alpha-quartz SiO2 (space group P3221), (0001) surface, 9.1 Å film by RPBE+D3 => electron affinity (EA) 4.3 eV [observed: SiO2 (amorphous): electron affinity 0.9 eV (300 K, approximate)]
gallium(III) phosphide, (110) facet, thickness t = 5.8 Å by PBEsol => electron affinity (EA) 5.0 eV [observed: electron affinity 3.45 eV (single crystal, (110) face, cleaved surface, approximate preliminary value, photoemission)]
niobium mononitride (space group I41md), (110) facet, thickness t = 7.1 Å by PBEsol => electron affinity (EA) 2.8 eV
Ga3AsSb2 (space group I-4m2), (100) facet, thickness t = 8.4 Å by PBE+D4 => electron affinity (EA) 4.1 eV
Pb5S3Se2 (space group Immm), (010) facet, thickness t = 6.1 Å by r2SCAN => electron affinity (EA) 2.7 eV
α-Al2O3 (space group R-3c), (0001) surface, 4.4 Å film by PBEsol+D3(BJ) => electron affinity (EA) 2.2 eV [observed: Al2O3 (amorphous): electron affinity 3 eV]
zinc(II) oxide, (10-10) facet, thickness t = 11.2 Å by PBE+D3(BJ) => electron affinity (EA) 4.9 eV [observed: electron affinity 4.6 eV ((10-10) face)]
β-gallium(II) selenide, free-standing 2D crystal, 2L by MS2 => electron affinity (EA) 3.8 eV [observed: GaSe (phase not stated): electron affinity 3.35 eV]
In3Ga2PAs4 (space group R3m), (11-20) facet, thickness t = 6.3 Å by vdW-DF => electron affinity (EA) 4.4 eV
MoSeTe (space group P-3m1), sheet, 2 layers by RPBE => electron affinity (EA) 4.3 eV
GaAlAsSb (space group R3m), (11-20) facet, thickness t = 4.2 Å by AM05 => electron affinity (EA) 3.5 eV
cubic boron monophosphide, (110) facet, thickness t = 9.6 Å by PBE+D3(BJ) => electron affinity (EA) 5.1 eV
InGaSSe (space group R3m), free-standing 2D crystal, 1 ML by PBE0@PBE => electron affinity (EA) 3.8 eV
indium(III) phosphide, film with its surfaces parallel to the (110) planes, approximately 8 Å thick, with As on the outermost P sites by PBE => electron affinity (EA) 3.6 eV
Sb6Se2Te7 (space group C2/m), sheet, 2 layers by rev-vdW-DF2 => electron affinity (EA) 4.7 eV
Ga4TeSeS2, neutral Te-on-Se antisite in a sheet, 32-atom cell by PBEsol (remark: doubtful) => electron affinity (EA) 4.2 eV
Pt4SSe7, free-standing 2D crystal by PBEsol (remark: doubtful) => electron affinity (EA) 4.4 eV
BiSbSTe2 (space group R3m), free-standing 2D crystal, 2L by PBE+D3(BJ) (remark: doubtful) => electron affinity (EA) 4.0 eV
orthorhombic germanium(II) sulfide (space group Pnma), free-standing 2D crystal, 4L by PBE0@PBE => electron affinity (EA) 3.0 eV [observed: GeS (Pnma): electron affinity 4.11 eV (photoemission ionisation energy minus band gap)]
1T-Sc2CCl2, free-standing 2D crystal, 2L by r2SCAN+rVV10 => electron affinity (EA) 5.0 eV
Ga2Al3As4Sb (space group R3m), (11-20) facet, thickness t = 4.1 Å by PBE+D4 => electron affinity (EA) 3.7 eV
Na2ThF6 (space group P-62m), (10-10) facet, thickness t = 5.2 Å by PBEsol => electron affinity (EA) 1.3 eV
Al2AsSb (space group P-4m2), (100) facet, thickness t = 19.1 Å by LDA => electron affinity (EA) 4.5 eV
monoclinic silver(I) carbonate, (001) facet, thickness t = 4.9 Å by HSE06@PBE => electron affinity (EA) 4.0 eV